DFT results

Crystal, Space group, Case, Functional, Calculated band gap [eV], experimental value
3R-NbS2, R3m, [11-20]–[1-100] shear strain: +2.25%, r2SCAN+D3(BJ), 0.00, "unstrained NbS2 (P63/mmc): band gap = 0 eV (a metal, no gap)"
VMnIn2, F-43m, -, HISS, 0.00, -
ordered Ge0.5Si3.5C, R3m, -, OFR2, 0.00, -
Mg4SnZnO6, C2/m, -, HSE06, 1.61, -